With GW (G0W0@PBE), we obtain for 4H-I<sub>2</sub>Pb a calculated band-gap energy of 3.11 eV. Experimentally, I2Pb (P63mc) has a band gap of 2.54 eV (nanostructure, 6 nm, 4 K, band-edge exciton photoluminescence peak wavelength). Calculations on Cl<sub>6</sub>Cs<sub>2</sub>InLi (space group P4/mmm) (biaxial ε<sub>∥</sub> = +0.8%, (001) plane) with HSE06@PBE yield a calculated band-gap energy of 2.32 eV. With AM05, we obtain for ordered SrHf<sub>0.5</sub>Zr<sub>0.5</sub>O<sub>3</sub> (space group P4/mbm) (biaxial ε<sub>∥</sub> = +2.4%, (001) plane) a calculated band-gap energy of 3.56 eV. Calculations on GeO<sub>6</sub>Si<sub>2</sub> (space group C222) with PBE0 yield a calculated band-gap energy of 7.56 eV. Calculations on a sheet of GeBiSbTe4 with HSE06 yield a calculated band-gap energy of 1.23 eV. With GW (G0W0@PBE), we obtain for 2H-AsGa ([0001] axis strained uniaxially by +1.5%) a calculated band-gap energy of 1.00 eV. In experiments on unstrained AsGa (phase not stated), the band gap is 1.4 eV (n+ layer, rounded value). With LDA, we obtain for Cl<sub>4</sub>Zr (space group P2/c) (shear strain of +0.75% between the [010] and [001] directions) a calculated band-gap energy of 3.22 eV. Calculations on wurtzite AlAs ((10-10) in-plane biaxial strain of +3.6%, no out-of-plane cell relaxation) with PBEsol yield a calculated band-gap energy of 1.16 eV. In experiments on unstrained AlAs (phase not stated), the band gap is 2.23 eV (indirect, Gamma-X). Calculations on ordered Mg<sub>0.5</sub>Hg<sub>0.5</sub>I<sub>2</sub> (space group P-4m2) (biaxial ε<sub>∥</sub> = -1.5%, (001) plane) with GW (G0W0@LDA) yield a calculated band-gap energy of 2.94 eV. Calculations on Cd2SnZnO4 (space group Pmm2) (-1.5% uniaxial strain along [001], other dimensions held) with LDA yield a calculated band-gap energy of 0.89 eV. With HSE06@PBE, we obtain for ordered Mg<sub>0.25</sub>Cd<sub>0.5</sub>Zn<sub>0.25</sub>S (space group P3m1) ([11-20] axis strained uniaxially by -1.2%) a calculated band-gap energy of 2.60 eV. Calculations on BiSb (space group R3m) with HSE03 (remark: doubtful: the gap is so narrow that the bands may be crossed or inverted) yield a calculated band-gap energy of 0.10 eV. With PBEsol, we obtain for Hf2PtNiSn2 (space group R3m) a calculated band-gap energy of 0.59 eV. Calculations on wurtzite GaP (space group P63mc) with GW (G0W0@PBE) yield a calculated band-gap energy of 1.91 eV. Measurements on GaP (wurtzite, P63mc) find a band gap of 2.13 eV (nanostructure, 4 K). With PBEsol, we obtain for ordered BaHf<sub>0.25</sub>Zr<sub>0.25</sub>Ti<sub>0.5</sub>O<sub>3</sub> (space group I4/mmm) ((001) in-plane biaxial strain of +1%, no out-of-plane cell relaxation) a calculated band-gap energy of 2.20 eV. Calculations on In2YAl3N6 (space group Cm) (-0.5% biaxial strain in the (001) plane) with PBE yield a calculated band-gap energy of 1.59 eV.